DFT results

Formula	Space group	System	Functional	Remark	Calculated smallest direct gap [eV]	experiment
ordered Ga$_{0.75}$Al$_{0.25}$N	P$\bar{4}$m2	-	HSE06@PBE	-	3.568	Ga0.75Al0.25N (alloy, P63mc): band gap 3.95 eV (film, 106 nm, 300 K, spectroscopic ellipsometry)
ordered Si$_{0.5}$Ge$_{0.5}$	Cm	-	HSE06	-	0.931	-
α-Si3N4	P31c	+0.5% biaxial strain in the (0001) plane	HSE06@PBE	-	6.061	unstrained Si3N4 (P31c): optical gap 5.6 eV (powder, diffuse reflectance edge)
O3-NaScO$_2$	-	+3% biaxial strain in the (0001) plane	rSCAN	-	5.025	-
Al2O3	R3m	+0.8% uniaxial strain along [0001]	GW (G0W0@PBE)	-	6.338	unstrained Al2O3 (α (sapphire), R-3c): band gap 8.8 eV
ordered In$_{0.6}$Ga$_{0.2}$Al$_{0.2}$As	R3m	on the lattice of In3GaAlP5	PBE0	-	1.809	-
lead lanthanum scandium oxide PbLaScO$_4$	I4mm	+1.5% uniaxial strain along [001]	PBEsol	-	1.981	-
ordered Ge$_{1.5}$Si$_{1.5}$N$_4$	C2	-2.4% uniaxial strain along [001]	HSE06@PBE	-	4.794	-
SnMgO2	P4mm	-	HSE06@PBE	-	2.783	-
LaCuS2	P21/c	-1% uniaxial strain along [010]	HSE06	-	2.251	-
ordered In$_{0.2}$Ga$_{0.8}$P	Imm2	+1.5% uniaxial strain along [100]	PBE0@PBE	-	2.562	-
tin zinc telluride SnZnTe$_2$	-	isolated sheet, +1.5% biaxial strain in its plane	HSE06@PBE	-	1.898	-
GeCO$_4$	P2$_1$	-	mBJ	-	6.130	-
scandium indium gallium oxide ScIn$_2$GaO$_6$	P$\bar{6}$m2	at 4 GPa	PBEsol	-	1.914	-
altaite (lead telluride)	-	+0.5% biaxial strain in the (001) plane	GW (G0W0@PBEsol)	-	1.070	unstrained PbTe (rocksalt, Fm-3m): smallest direct gap 0.32 eV (300 K)
YGaAl4N6	Cm	+4.5% biaxial strain in the (100) plane	LDA	-	2.529	-
rubidium potassium platinum iodide RbKPtI$_6$	F$\bar{4}$3m	+1.5% uniaxial strain along [111]	HSE06@PBE	-	1.001	-
PbCdSSe	R3m	+1% uniaxial strain along [0001]	revTPSS	-	1.031	-
niobium tungsten rhenium telluride NbW$_2$ReTe$_8$	Pmm2	-	HSEsol	-	1.000	-
HfZrS3Se	P3m1	+2% uniaxial strain along [0001], other dimensions held	HSE06@PBE	-	2.283	-
BaSr$_2$P$_2$O$_8$	R$\bar{3}$m	+3% biaxial strain in the (0001) plane	HSE06@PBE	-	6.916	-
ordered In$_{0.5}$Ga$_{0.5}$P	P3m1	+3% shear strain between [11-20] and [1-100]	GW (G0W0@PBE)	-	1.280	unstrained In0.5Ga0.5P (alloy, F-43m): band gap 1.9 eV (298 K, direct, random alloy (disordered Ga/In))
cesium silver oxide CsAg$_3$O$_2$	P$\bar{3}$m1	+1.6% biaxial strain in the (0001) plane	r²SCAN+rVV10	-	1.692	-
ordered GeS$_{0.5}$Se$_{0.5}$	R$\bar{3}$m	at 1 GPa	GW (G0W0@PBE)	doubtful: the gap is so narrow that the bands may be crossed or inverted	0.041	GeS0.5Se0.5 (alloy, Pnma) at ambient pressure: smallest direct gap 1.38 eV (polarised absorption and photoreflectance)
W2Mo2SSe7	P3m1	-1.5% biaxial strain in the (0001) plane, other dimensions held	PBE0@PBE	-	2.737	-
ordered AlSe$_{0.5}$S$_{0.5}$	Pmn2$_1$	+1.6% uniaxial strain along [100], other dimensions held	HSE06@PBE	-	2.421	-
indium gallium oxide InGaO$_3$	R32	+3% biaxial strain in the (10-10) plane, other dimensions held	HSE06@PBE	-	2.795	unstrained InGaO3 (β-Ga2O3 type, C2/m): band gap 3.3 eV (approximate)
ordered Ga$_{0.5}$Al$_{0.5}$N	P3m1	-	GW (G0W0@PBE)	-	4.258	-
Al6PAs5	P3m1	-	HSE06@PBE	-	2.896	-
yttrium scandium indium nitride YSc$_2$In$_2$N$_5$	Immm	+1.6% biaxial strain in the (001) plane	r2SCAN	-	1.517	-
ordered Ge$_{0.5}$Si$_{0.5}$O$_2$	Pmn2$_1$	+2.4% biaxial strain in the (001) plane	HSE06@PBE	-	4.400	-
gallium aluminum oxide GaAlO$_3$	R32	-	AM05	-	4.093	GaAlO3 (alloy, R-3c): band gap 6.45 eV (film, XPS energy-loss onset)